When B3O9ScSr3 (R-3, no. 148) is calculated with r²SCAN, the calculated density is 4.13 g/cm^3, the energy above the convex hull of competing phases is -22 meV atom⁻¹ and the E_coh is 6.53 eV atom⁻¹.
We ran linear response in r2SCAN on LaYMg4 intermetallic (F-43m, no. 216) and found that its EPC constant λ calculated with r2SCAN is 0.74.
We ran G0W0 from r2SCAN (with r2SCAN's spin-orbit coupling added) on tetragonal hafnium oxide and found that its theoretical min. direct gap (G0W0, incl. SOC) is 6.88 eV and its theoretical offset of the smallest direct gap above the band gap in G0W0 with SOC is 0.08 eV.
We ran r2SCAN+rVV10 on the (211) surface of Ba2ZnN2 (I4/mmm) and found that its surface energy γ is 0.63 J/m^2.
We ran r²SCAN on the vanadium nitride V3N2 (Pmn21, no. 31) and found that its calculated density is 6.18 g/cm^3, its energy above the convex hull of competing phases is 79 meV atom⁻¹, its E_coh is 5.84 eV atom⁻¹ and its electronic density of states at the Fermi level N(EF) is 0.50 per eV per atom.
When the lanthanum holmium sulfide LaHo3S6 (P21/m, no. 11) is calculated with r²SCAN, the volume is 23.7 Å³ per atom.
We ran r²SCAN on the (01-12) facet of hafnium aluminum carbide Hf5Al2C3 (R-3m, no. 166) and found that its workfunction is 3.79 eV.
When Ba3RuO7 (P4/mbm) is calculated with r²SCAN, the bulk modulus B is 84 GPa.
We ran r²SCAN on the (101) facet of zirconium iron germanide ZrFe3Ge2 (Pmmn, no. 59) and found that its surface energy γ is 1.90 J/m^2.
We ran perturbation theory (r2SCAN) on the sodium silver antimonide Na2AgSb (Cmcm, no. 63) and found that its clamped-ion permittivity ε∞ used for AMSET transport calculations is 10.2.
When Mg3MnO4 (Cmmm) is calculated with r2SCAN+U, the maximum local magnetic moment is 4.22 μB, the saturation magnetization is 0.00 T and the E(lowest non-FM order) − E(FM) is -27 meV per magnetic atom.
We ran r²SCAN on ScZnIn intermetallic (P-62m, no. 189) (spin-orbit: if heavy) and found that its ρph(300 K) along the best-conducting direction (r2SCAN, SOC-corrected where applicable) is 42.52 μΩ-cm, its resistivity along the most resistive direction divided by that along the least resistive (r²SCAN, any spin-orbit correction included) is 1.34, its phonon-limited resistivity at 77 K from the Ziman formula (r2SCAN, including any spin-orbit correction) is 9.08 μΩ-cm, its (1/ρ)(dρ/dT) of the phonon-limited resistivity at 300 K in r2SCAN with any SOC correction is 0.350 % per K, its τ_Drude (300 K, r2SCAN, SOC-corrected where applicable) is 7.1 fs and its Drude plasma energy at the r2SCAN level, with any correction for the spin-orbit interaction is 3.85 eV.
We ran HSE on AgCuAl2Te4 (I-4) and found that its highest zone-centre vibrational wavenumber from HSE06, excluding the LO shift is 324 1/cm, its IR intensity of the strongest mode (HSE06) is 614 km/mol per formula unit, its total IR intensity per unit volume (HSE06) is 7.15 km/mol per Å³, its HSE06 IR intensity ratio I_max/ΣI is 37 % and its frequency ω of the mode with the highest IR intensity at the HSE06 level is 317 1/cm.
We ran HSE on the indium gallium phosphide In3GaP4 (I-42m, no. 121) and found that its theoretical minimum vertical gap between the valence and conduction bands is 1.67 eV. As measured, In0.75Ga0.25P (P63mc) has a band gap of 1.6 eV (nanostructure, 10 K, photoluminescence assigned to band-to-band emission).
When the (11-2) facet of Ca3UO6 (tricalcium uranate) (P21/c, no. 14) is calculated with r²SCAN (remark: perhaps lowered by a distortion), the surface energy γ is 1.04 J/m^2.
When MoBr3 (molybdenum tribromide) (P63/mcm, no. 193) (temperature: 300) is calculated with Boltzmann equation in the hybrid HSE06+D3 (remark: without scattering by spins), the orientationally averaged κph at T = 300 K from the BTE with HSE06 force constants is 2.37 W/m·K, the lattice contribution to the thermal conductivity at 300 K, minimized over direction (Boltzmann equation, HSE06 hybrid functional) is 0.65 W/m·K and the max-to-min anisotropy ratio of the phonon thermal conductivity at 300 K from HSE06 BTE calculations is 8.97.
When Ag2TiTeO6 (R3) is calculated with HSE, the theoretical band gap is 2.40 eV.
When BiMgO3 (P21/c) is calculated with r²SCAN, the volume is 12.8 Å³ per atom.
When the (101) surface of Mg4GeN4 (P-1) is calculated with r²SCAN, the surface energy γ is 1.64 J/m^2.
When Sr5Ni2Bi intermetallic (I4/mcm, no. 140) is calculated with the Boltzmann equation for a metal (r2SCAN, scaled by Ziman's formula, with PBEsol's spin-orbit correction), the phonon-limited resistivity at 77 K from the Ziman formula (r2SCAN, including any spin-orbit correction) is 41.06 μΩ-cm.
We ran PBEsol, with HSE06's band energies on SrZnO2 (strontium zinc oxide) (Pnma, no. 62) and found that its acoustic-mode share of the resistance to electron transport, to the nearest 5 percent is 0.00 %, its τm (electrons) is 24 fs, its electron mobility μe along the most favorable axis, from full electron–phonon matrix elements is 130 cm2/V·s, its abs(S) at ne = 10¹⁸ cm⁻³ (same model) is 300 uV/K, its electron density-of-states effective mass (HSE06) is 0.34 mₑ and its acoustic scattering fraction of the p-type resistivity ρac/ρ (nearest 5%) is 5 %.
We ran r²SCAN on α-barium pentafluoroaluminate and found that its net magnetization is 0.00 μ_B/atom.
We ran HSE06+D3 on the cadmium zinc selenide Cd4ZnSe5 (R3m, no. 160) and found that its ΔEf is -0.70 eV atom⁻¹.
We ran r²SCAN on the (010) facet of Ca2V2O7 (calcium pyrovanadate) (P-1, no. 2) and found that its surface energy γ is 0.41 J/m^2.